| crystal | symmetry | case | functional | remark | result | experimental value |
|---|---|---|---|---|---|---|
| Al₅PSb₄ | R3m, no. 160 | - | DFT (r2SCAN) | - | ΔEf -0.29 eV atom⁻¹ | - |
| CdRb₂F₄ | I4/mmm, no. 139 | - | vdW-DF2 | - | average volume per atom 20.8 Å³/atom | - |
| Hg₃CdTe₄ | R3m, no. 160 | - | DFT-PBEsol | doubtful | average lattice thermal conductivity at room temperature 1.642 W/(m K); lattice contribution to the c-axis thermal conductivity at room temperature 1.285 W/(m K); average lattice thermal conductivity of the isotopically pure crystal at room temperature 1.650 W/(m K) | - |
| Mo₂TaSi₂C₅ | P3m1, no. 156 | - | r2SCAN+SOC | - | N(E) within ~0.2 eV of EF 0.374 states/eV per atom | - |
| TeO₂ | Fdd2, no. 43 | - | SOGGA | doubtful: it relaxed to a cell whose proportions differ from the given one's by over 8% | theoretical lowest direct bandgap 3.662 eV | TeO2 (alpha-TeO2 (paratellurite), P41212): smallest direct gap = 3.79 eV (powder, diffuse reflectance spectroscopy) |
| NiTe | R-3m | - | HSE12s+SOC | - | N(E) within ~0.2 eV of EF 0.531 states/eV per atom; mean Fermi velocity ⟨vF⟩ 6.401 10⁵ m/s | - |
| InIrFeHf | F-43m, no. 216 | - | MACE-MPA-0 (machine-learned potential) | - | min. optical phonon freq. at Γ (imag. as negative) 131.9 cm^-1 | - |
| LiSnSb | P3m1 | - | vdW-DF-C09 | doubtful: it relaxed to a cell whose proportions differ from the given one's by over 8% | min. optical phonon freq. at Γ (imag. as negative) 136.8 cm^-1 | - |
| Na₂RbKS₂ | P4mm, no. 99 | - | SOGGA11 | - | theoretical Eg 2.74 eV | - |
| ZrSrO₃ | C2/m, no. 12 | - | r2SCAN+D3(BJ)-ATM | - | ΔEf -3.52 eV atom⁻¹ | ZrSrO3 (Pnma): formation enthalpy = -1778.2 kJ/mol (298 K) |
| SnLi₂K₂Te₄ | Fmm2, no. 42 | under biaxial strain of +2.4% in the (001) plane | DFT-PBEsol | doubtful | static k value 11.4 | - |
| YLa₂O₃ | C2/m, no. 12 | - | DFT (r2SCAN) | - | N(E) within ~0.4 eV of EF 0.407 states/eV per atom | - |
| HfZnSb | P4/nmm, no. 129 | - | hybrid DFT (HSE06) | - | min. optical phonon freq. at Γ (imag. as negative) 82.97 cm^-1 | - |
| Hf2CrN | Immm | - | hybrid DFT (HSE06) | doubtful: it relaxed to a cell whose proportions differ from the given one's by over 8% | average volume per atom 15.9 Å³/atom | - |
| ZnSrBa | P4/mmm, no. 123 | at the lattice parameters of BaCaZn | OFR2 | - | N(E) within ~0.2 eV of EF 0.907 states/eV per atom | - |
| Y₂RbCsO₄ | P-6m2, no. 187 | - | AM05 | - | average volume per atom 17.5 Å³/atom | - |
| Ru₃V₂ | I4/mmm, no. 139 | - | DFT (r2SCAN) | - | average volume per atom 13.6 Å³/atom | - |
| GaAuO₂ | R-3m, no. 166 | at p = 10 GPa | DFT (LDA) | - | theoretical Eg 0.00 eV | - |
| SnCdCuAgSeS₃ | P1, no. 1 | under biaxial strain of -3% in the (010) plane | PET-MAD-S 1.6 (machine-learned potential) | - | min. optical phonon freq. at Γ (imag. as negative) 34.43 cm^-1 | - |
| NiTiSi | P-62m, no. 189 | - | DFT (r2SCAN) | - | N(E) within ~0.2 eV of EF 0.579 states/eV per atom | - |
| MoLiCs₂F₆ | Fm-3m, no. 225 | - | DFT (r2SCAN) | - | largest single-site spin moment (m_max) 1.995 μ_B | - |
| Ca₃SrSe₈ | P2, no. 3 | - | DFT-PBEsol | - | average volume per atom 25.6 Å³/atom | - |
| Al₄LiIr₅ | P4/mmm, no. 123 | - | DFT-PBEsol | - | stiffness matrix element C33 393.5 GPa; stiffness matrix element C44 124.1 GPa; Poisson's ratio (Hill) 0.263; polycrystalline longitudinal elastic wave velocity vl 5.369 km/s; isotropic aggregate VS 3.046 km/s; Debye temperature ΘD from the average sound velocity 428.5 K | - |
| Cu₃Mg₂S₄Te | R3m, no. 160 | - | DFT (r2SCAN) | without LO-TO splitting | highest phonon wavenumber at q = 0 (without LO–TO splitting) 405 cm^-1 | - |
| TiSi3O8 | P2/m | - | DFT (r2SCAN) | - | min. optical phonon freq. at Γ (imag. as negative) 119.5 cm^-1; average lattice thermal conductivity at room temperature 30.42 W/(m K); average lattice thermal conductivity of the isotopically pure crystal at room temperature 30.74 W/(m K) | - |
| NaC₂N₂Br | C2/m, no. 12 | - | DFT (r2SCAN) | - | average volume per atom 18.1 Å³/atom | - |
| α-Ti | P6₃/mmc, no. 194 | uniaxial strain ε = +2% along [0001] | PET-MAD-S 1.6 (machine-learned potential) | - | elastic strain energy 3.345 meV atom⁻¹; uniaxial stress σ (positive in tension) 3.014 GPa | - |
| MoWHfTa | F-43m, no. 216 | - | DFT (r2SCAN) | - | electron-phonon resistivity at 300 K 12.4 micro-ohm cm | - |
| Ti₃CN₂ | Cm, no. 8 | - | DFT (r2SCAN) | - | mean distance between the titanium site and the 6 closest atoms 2.164 Å | - |
| YKO₂ | P6₃/mmc, no. 194 | - | hybrid DFT (HSE06) | - | theoretical lowest direct bandgap 5.714 eV | - |
| Na₂Fr₂TeSe | Imma, no. 74 | - | DFT (r2SCAN) | - | average volume per atom 38.5 Å³/atom | - |
| FeInF₆ | P-1, no. 2 | under uniaxial strain of -1.5% in the [11-20] direction, other dimensions fixed | SevenNet-l3i5 (machine-learned potential) | - | maximum zone-centre vibrational frequency of the computational cell 607.7 cm^-1; elastic strain energy 0.444 meV atom⁻¹; uniaxial stress σ (positive in tension) -0.634 GPa | - |